First-principles data

With PBEsol+SOC, we obtain for CrO7P2Zn (P1) a magnetic moment per atom of 0.4 μB per atom.

Calculations on FeLiO6Zr2 (R3) with DFT (r2SCAN) yield a magnetic moment per atom of 0.5 μB per atom.

Calculations on CoFCl (P21/m) with PBEsol+SOC yield a magnetic moment per atom of 1.0 μB per atom.

With r²SCAN+rVV10, we obtain for L12-ordered Fe3Pt (+1.2% biaxial strain in the (110) plane) a magnetic moment per atom of 2.3 μB per atom. When unstrained Fe0.75Pt0.25 (Pm-3m) is measured, the saturation moment per atom is 2.15 μB.

Calculations on CuInGa4O8 (F-43m) with hybrid DFT (HSE06) yield a magnetic moment per atom of 0.0 μB per atom.

With hybrid DFT (HSE06), we obtain for AlFeRe2 (Pmmm) a magnetic moment per atom of 0.7 μB per atom.

Calculations on Co2ScZr (Fm-3m) with HSE03 yield a magnetic moment per atom of 0.3 μB per atom.

Calculations on CrHf2N (Immm) (on the lattice of Hf2TiN) with MN15-L yield a magnetic moment per atom of 0.5 μB per atom.

Calculations on CoZn (Pm-3m) with WC (remark: doubtful) yield a magnetic moment per atom of 0.3 μB per atom.

With HISS, we obtain for CaCoOS (Cmc2_1) (+1.5% shear strain between [010] and [100]) a magnetic moment per atom of 0.0 μB per atom.

Calculations on Co2Cu2NiTa (Imm2) with r²SCAN+rVV10 yield a magnetic moment per atom of 0.4 μB per atom.

With BEEF-vdW, we obtain for FePt2Ti (Fmmm) a magnetic moment per atom of 0.6 μB per atom.

Calculations on AgCaGe2Mn (F222) with r²SCAN+rVV10 yield a magnetic moment per atom of 0.8 μB per atom.

With r²SCANh, we obtain for FeAsF6 (R-3) (remark: not the ground state) a magnetic moment per atom of 0.6 μB per atom.

Calculations on CuInNi2 (P4/mmm) (on the lattice of Pd2CuIn) with BLYP yield a magnetic moment per atom of 0.0 μB per atom.

With LDA+SOC, we obtain for Fe2NiV (P4/mmm) (at 2.5 GPa) (remark: doubtful) a magnetic moment per atom of 0.6 μB per atom.

With rVV10, we obtain for C2FeN2SSe (Cm) (remark: not the ground state) a magnetic moment per atom of 0.6 μB per atom.

With r²SCAN+SOC, we obtain for Mn2NbTi (P4/mmm) a magnetic moment per atom of 0.1 μB per atom.

Calculations on Fr2MnCl6 (Fm-3m) with DFT (PBEsol) yield a magnetic moment per atom of 0.3 μB per atom.

With DFT (r2SCAN), we obtain for CoPt3 (I4/mmm) a magnetic moment per atom of 0.8 μB per atom. When Co0.25Pt0.75 (Pm-3m) is measured, the saturation moment per atom is 0.61 μB.

With DFT (PBEsol), we obtain for Al3VW2 (P4/mmm) (on the lattice of Ta3W2V) a magnetic moment per atom of 0.3 μB per atom.

With vdW-DF-C09, we obtain for α-AuF6O2 (at 3 GPa) a magnetic moment per atom of 0.1 μB per atom.

With HISS, we obtain for CaCr4MnSe8 (F-43m) (-0.5% uniaxial strain along [111]) a magnetic moment per atom of 1.2 μB per atom.

Calculations on SrCu2F6 (P-31m) (on the lattice of SrNi2F6) with r²SCAN+rVV10 yield a magnetic moment per atom of 0.2 μB per atom.

With OFR2, we obtain for CoGa2Nb (P4/mmm) a magnetic moment per atom of 0.1 μB per atom.

Calculations on GdCuMnGe2 (I-4m2) (-2.4% biaxial strain in the (100) plane) with DFT (r2SCAN) yield a magnetic moment per atom of 2.2 μB per atom.

Calculations on AgNi3 (Pm-3m) (on the lattice of Ni3In) with TPSS yield a magnetic moment per atom of 0.4 μB per atom.

With DFT (r2SCAN), we obtain for Al3FeTi2 (R-3m) a magnetic moment per atom of 0.3 μB per atom.

With LDA+SOC, we obtain for GaMn2Si (P4/mmm) a magnetic moment per atom of 0.9 μB per atom.

With hybrid DFT (HSE06), we obtain for Ca2HfSb4V (P2/m) a magnetic moment per atom of 0.2 μB per atom.

With DFT (PBEsol), we obtain for MoO2 (Fm-3m) a magnetic moment per atom of 0.7 μB per atom.

Calculations on Mn3Pb (P4mm) with hybrid DFT (HSE06) yield a magnetic moment per atom of 0.0 μB per atom.